First-principles data

ClCsFRb in P4/mmm, no. 123
functional: PBEsol
formation energy per atom: -2.24 eV/atom

Ge3N8Si3 in Pm, no. 6, +2.25% biaxial strain in the (001) plane
functional: PBEsol
volume per atom: 11.7 Å³ per atom

In2AlGaN4 in P3m1, +0.8% uniaxial strain along [11-20]
functional: PBEsol
volume per atom: 13.2 Å³ per atom

tricobalt tetraoxide (Co3O4) in Fd-3m, no. 227, +2.4% biaxial strain in the (111) plane
functional: PET-OMat-S (machine-learned potential)
energy difference ΔE with respect to the unstrained lattice: 11.90 meV atom⁻¹
average in-plane normal stress (+ tensile, − compressive): 8.028 GPa

Na3Sr2VO6 in Fddd
functional: PBE+U
net spin moment: 0.00 μB per atom

Pb2NbTiO6 in P4/mmm, +1.2% biaxial strain in the (110) plane
functional: PBEsol
energy difference ΔE with respect to the unstrained lattice: 3.035 meV atom⁻¹
average in-plane normal stress (+ tensile, − compressive): 3.273 GPa

Al6P5As in Cm
functional: PBE
hole effective mass (harmonic mean over directions): 0.306 m_0

tungsten mononitride (WN) in P63mc, no. 186
functional: RPBE
remark: doubtful: it includes the strain energy of another functional's geometry
formation energy per atom: -0.08 eV/atom
measured: WN (phase not stated): formation enthalpy = -24 kJ/mol

AlMo4Se8 in F-43m, no. 216, started as F-43m
functional: SCAN
remark: doubtful: it includes the strain energy of another functional's geometry
formation energy per atom: -0.68 eV/atom

Cd5SSe2Te2 in R3m, no. 160
functional: SevenNet-l3i5 (machine-learned potential)
C44: 11.40 GPa

Li3Mg in Fm-3m, no. 225
functional: PBE+D4
K0: 22 GPa

Rb2CrW5O18 in Cmmm
functional: PBE+U
a-axis length: 7.501 Å
lattice parameter b: 12.89 Å
cell length c: 7.711 Å

AlGaTi in I41md, no. 109, +2% uniaxial strain along [001]
functional: PET-OMAD-S (machine-learned potential)
energy difference ΔE with respect to the unstrained lattice: 2.970 meV atom⁻¹
longitudinal stress in uniaxial tension (+) or compression (−): 3.088 GPa

Li2MoO6Ti in Pmm2, no. 25
functional: r2SCAN
remark: doubtful
hole effective mass (harmonic mean over directions): 1.853 m_0

Co2NiAl6 in P-3m1
functional: LDA
average DOS within approximately ±0.2 eV of the Fermi level: 0.573 states/eV per atom

trirutile-type lithium hexafluorotitanate, -1.5% uniaxial strain along [100]
functional: B3LYP
calculated energy band gap: 6.82 eV

In3SbTe6 in R3m
functional: vdW-DF-cx
volume per atom: 31.5 Å³ per atom

stannic oxide (SnO2) in P42/mnm, no. 136, on the lattice of TiO2
functional: PBEsol
mean NN distance: 1.951 Å
mean bond length between the Sn site and its 6 nearest neighbours: 1.958 Å

thallium phosphide (TlP), two-dimensional structure
functional: WC
Fermi-level density of states: 0.431 states/eV per atom

Hg4Cr2As3I3 in Pm, spins ferromagnetic
functional: PBE
remark: doubtful: it includes the strain energy of another functional's geometry
formation energy per atom: 0.01 eV/atom

In4SSeTe2 in P3m1, no. 156
functional: PET-OMat-S+D3(BJ) (machine-learned potential)
volume per atom: 31.5 Å³ per atom

tetragonal BiLaOS2, +1.5% uniaxial strain along [110]
functional: vdW-DF-cx
remark: without LO-TO splitting
highest optical phonon frequency at Γ: 491 cm⁻¹

AlB6N7 in Fmm2, at 1 GPa
functional: GFN1-xTB (tight binding)
volume per atom: 9.6 Å³ per atom

GeMg2O6Ti in R3, no. 146, at 10 GPa
functional: PBE
calculated energy band gap: 3.41 eV

SnSi2 in P3m1
functional: PBEsol
K0: 69 GPa

trigonal Se in P3121
functional: r²SCAN+D3(BJ)
electron effective mass m*: 0.22 m_0

cesium hexafluoroantimonate (CsSbF6) in R-3, no. 148
functional: PBE+D3(BJ)
mean electronic dielectric constant ε∞: 2.261
n_avg (long-wavelength limit, mean over directions): 1.504
extraordinary minus ordinary refractive index: 0.013
measured: refractive index = 1.406 (powder, at 589 nm, along c, grain immersion in white light)

CrOBr, sheet, on the lattice of CrOCl
functional: PBEsol
net spin moment: 1.00 μB per atom

GaO4ScZn in R3m, no. 160, on the lattice of ScZnInO4
functional: AM05
electron effective mass m*: 0.24 m_0

F5Li4Na in I4/mmm, no. 139
functional: SevenNet-l3i5 (machine-learned potential)
lowest Γ-point phonon frequency excluding acoustic modes (imaginary reported as negative): 100.8 cm⁻¹

Zn5Se2Te3 in R3m, +1% biaxial strain in the (10-10) plane
functional: Stillinger-Weber (force field)
energy difference ΔE with respect to the unstrained lattice: 1.756 meV atom⁻¹
average in-plane normal stress (+ tensile, − compressive): 1.063 GPa

AlAsGaP in Pmm2, no. 25
functional: PBEsol
a-axis length: 3.933 Å
lattice parameter b: 3.936 Å
cell length c: 5.558 Å
calculated density: 3.910 g/cm^3
mean NN distance: 2.394 Å
minimum first-shell coordination distance d_min of P: 2.380 Å